HSE06 hybrid DFT gives a substitutional nitrogen atom (N_Se) in t-Se a (1+/0) defect level above the top of the valence band of 0.14 eV, a donor ionization energy (1+/0) of 1.43 eV, an acceptor ionization energy (0/1-) of 0.71 eV and a (0/1-) defect level below the bottom of the conduction band of 0.86 eV.

r²SCAN+rVV10 gives TaS3 (P21/m) an area-normalized exfoliation energy of 23.6 meV/Å^2, an exfoliation energy per atom of 49 meV/atom, a monolayer DOS at EF of 0.10 per eV per atom, a monolayer work function of 4.89 eV and a layer thickness between outermost atomic planes of 7.39 Å.

r2SCAN meta-GGA predicts that a single Al ↔ Ga site swap in monoclinic GaAlO3 (#12) (charge: 0) has a defect formation energy E_form of a closely spaced antisite pair of 0.15 eV.

In the lab, Mn2V2O7 (C2/m) shows a volume of 12.85 Å³/atom (diffraction). r²SCAN+U gives β-Mn2V2O7 an atomic volume of 13 A^3/atom.

r2SCAN meta-GGA predicts that AgInP2O7 (#14) has a computed bandgap energy of 3.1 eV.

r2SCAN meta-GGA predicts that the (112) surface of TbRhIn5 (P4/mmm) (ending in 2 In over TbRhIn) has a directionally averaged tensile surface stress of 1.9 N/m.

r2SCAN meta-GGA gives a phosphorus–fluorine defect pair (P_Si–F_O) in zircon-type HfSiO4 an energy of the lowest-lying structure found with net charge +2 and pair distance 3.3 Å, referenced to the closest pair of -0.92 eV, an energy of the lowest-lying structure found with net charge +2 and pair distance 3.53 Å, referenced to the closest pair of -0.95 eV, an energy of the lowest-lying structure found with net charge +2 and pair distance 3.99 Å, referenced to the closest pair of -0.87 eV and an energy of the lowest-lying structure found with net charge +2 and pair distance 4.34 Å, referenced to the closest pair of -0.98 eV.

HSE06 hybrid DFT predicts that the (010) surface of SrZrSi2O7 (P21/c) (ending in SrZr over O, from the bulk band edges) has an electron affinity (EA) of -0.5 eV.

r2SCAN meta-GGA predicts that the (100) surface of CuS2 (#58) (S termination above Cu) has an outward displacement of the outermost S atoms relative to the slab centre of -0.01 Å.

HSE06 hybrid DFT predicts that chlorine substituting for oxygen (Cl_O) in paralstonite BaCa(CO3)2 (6g (0.18, 0.65, 0.18)) has a (1+/1-) defect level above the top of the valence band of 3.19 eV and a (1+/1-) defect level below the bottom of the conduction band of 2.91 eV.

r²SCAN with HSE06 band edges predicts that europium substituting for barium (Eu_Ba) in BaAl(BO3)F2 (#190) (remark: further charges may be stable) has a N_unpaired (q = +1) of 6, a N_unpaired (q = 0) of 7 and a N_unpaired (q = -2) of 7.

HSE06 hybrid DFT gives a copper–tin defect pair (Cu_i–Sn_Si) in Si a binding energy of the complex (> 0 is attractive) for Fermi level at the valence band maximum of 0.06 eV, a binding energy of the complex (> 0 is attractive) for Fermi level in the middle of the gap of 0.06 eV, a binding energy of the complex (> 0 is attractive) for Fermi level at the conduction band minimum of 0.03 eV and a binding energy of the complex (> 0 is attractive) for neutral defects of 0.03 eV.

r²SCAN+U+rVV10 predicts that the (101) surface of Rb2CoCl4 (#62) (2 Cl termination above Rb) has a computed E_gap at the surface of 2.87 eV.

r²SCAN+U+rVV10 gives the (011) surface of C14H28CoN2O12 (P-1) (ending in HO2 over H) a directionally averaged tensile surface stress of 0.2 N/m.

r2SCAN meta-GGA gives the (111) surface of DyCu4Au (F-43m) (ending in 3 Cu over Dy) a WF of 4.7 eV.

r²SCAN with HSE06 band edges gives a native gallium interstitial (Ga_i) in Ga2S3 (#44) an emission bandwidth at 300 K for electron capture by a center of charge +3 of 0.37 eV.

HSE06 hybrid DFT gives the (10-11) surface of MnPSe3 (R-3) (ending in Se over Mn, Se, Se and P, from the bulk band edges) an IP of 5.7 eV.

r2SCAN meta-GGA gives a configurationally random alloy of Ti3Al0.25Ge0.75C2 (#194) an alloy formation energy relative to the end members of -4.3 meV/atom, a symmetric Margules parameter W of -0.139 eV per shared site, a ρ of 5.13 g/cm³ and a departure of the cell volume from Vegard's law (positive if larger) of -0.2 %.

r2SCAN meta-GGA gives the (111) surface of Mn7Pd9 (#139) (Mn7Pd9 termination above Mn7Pd9) an outward displacement of the outermost Pd atoms relative to the slab centre of -0.05 Å.

r²SCAN+rVV10 with HSE06 band edges gives Se on I's site in RhTe6I3 (R-3c) (in equilibrium with the phases into which the crystal would decompose) (remark: further charges may be stable) a formation energy with the Fermi level at midgap of 0.36 eV.

r2SCAN meta-GGA predicts that S on As's site next to Te on As's site in CuAu-I ordered InGaAs2 (P-4m2) (an ordered alloy) has an energy of the lowest-lying structure found with net charge +2 and pair distance 5.87 Å, referenced to the closest pair of -0.06 eV and an energy of the lowest-lying structure found with net charge +2 and pair distance 5.92 Å, referenced to the closest pair of -0.07 eV.

HSE06 hybrid DFT predicts that the (10-10) surface of SrNi2F6 (#162) (half a plane of SrF2 termination above Ni, from the bulk band edges) has an electron affinity (EA) of 1.3 eV.

HSE06 hybrid DFT predicts that Y on Cd's site in wurtzite CdS (P63mc) (remark: further charges may be stable) has a (1+/0) defect level above the top of the valence band of 2.20 eV and a donor ionization energy (1+/0) of 0.03 eV.

r2SCAN meta-GGA gives the (001) surface of La3Ta2N6 (#139) (N termination above La) an E_surf of 1.1 J m⁻².